{"formula": "BaFe2P2O8", "sg": "P-1", "case": "(100) surface, 8.1 Å film", "xc": "PBE", "maximum local spin moment [μ_B]": 3.568}
{"formula": "B19 MoIr(100) surface", "sg": "Pmma, orthorhombic", "case": "t_film = 13.4 Å", "xc": "PBE", "workfunction [eV]": 4.78}
{"formula": "Cd2Zn2SeTe3", "sg": "R3m", "xc": "r2SCAN+D3(BJ)", "hole effective mass (harmonic mean over directions) [mₑ]": 0.263}
{"formula": "ordered Ge0.2Si0.8C", "sg": "P3m1, trigonal", "case": "Al substitutional on Si (site 2 of 4), on 1 of 16 sublattice sites", "xc": "PBE", "a-axis lattice constant [Å]": 3.131, "unit cell dimension c [Å]": 12.87, "mean dopant-site bond length (CN = 4) [Å]": 1.987, "lattice volume change on a per-atom basis [%]": 0.817}
{"formula": "rutile VO2", "sg": "P42/mnm, tetragonal", "experimental value": "volume = 9.77 Å³/atom (diffraction)", "xc": "MACE-MPA-0 (machine-learned potential)", "remark": "doubtful: it relaxed to a cell whose proportions differ from the given one's by over 8%", "V/N [Å³ per atom]": 10.3}
{"formula": "wurtzite GaSb", "sg": "P63mc", "case": "(11-20) surface, 6.5 Å film", "experimental value": "GaSb (F-43m): ionisation energy = 4.76 eV", "xc": "PBEsol", "ionization potential [eV]": 4.95}
{"formula": "WMoSi4", "sg": "C2/m", "case": "(100) surface, 7.8 Å film", "xc": "PBEsol", "workfunction [eV]": 4.52}
{"formula": "ZnSiO3(100) surface", "sg": "C2/m, monoclinic", "case": "t_film = 11.8 Å", "xc": "PBEsol", "electron affinity χ [eV]": 4.91}
{"formula": "baddeleyite-type HfO2", "experimental value": "band gap = 5.7 eV (monoclinic)", "xc": "GLLB-SC", "calculated E_gap [eV]": 7.01}
{"formula": "C54 TiSi2(001) surface", "sg": "Fddd, orthorhombic", "case": "t_film = 6.4 Å", "experimental value": "TiSi2 (Fddd): work function = 4.1 eV", "xc": "LDA", "workfunction [eV]": 4.06}
{"formula": "CaCN2(11-20) surface", "sg": "R-3m, rhombohedral", "case": "t_film = 3.7 Å", "xc": "PBE0@PBE", "electron affinity χ [eV]": 1.23}
{"formula": "HfWO4", "sg": "Cmmm", "case": "(010) surface, 3.5 Å film", "xc": "r²SCAN", "workfunction [eV]": 4.80}
{"formula": "ordered NbAs0.875P0.125", "sg": "P1, triclinic", "xc": "PBE", "formation energy from the elements [eV per atom]": -0.73}
{"formula": "YInSc8Ga2N12", "sg": "C2/m, monoclinic", "xc": "PET-MAD-S 1.6 (machine-learned potential)", "remark": "doubtful: the cell and its end members may not have kept one structure", "E_mix (ref. YSc4GaN6 and InSc4GaN6, both Cmmm) [meV/atom]": -8.742}
{"formula": "KNb4O5F", "sg": "P4/mmm, tetragonal", "experimental value": "a = 4.155, c = 8.377 Å (X-ray diffraction)", "xc": "r²SCAN", "a-axis lattice constant [Å]": 4.161, "unit cell dimension c [Å]": 8.374}
{"formula": "Sc3InAlN5", "sg": "Imm2", "case": "(010) surface, 4.5 Å film", "xc": "r²SCAN", "γ_surf [J m⁻²]": 1.10}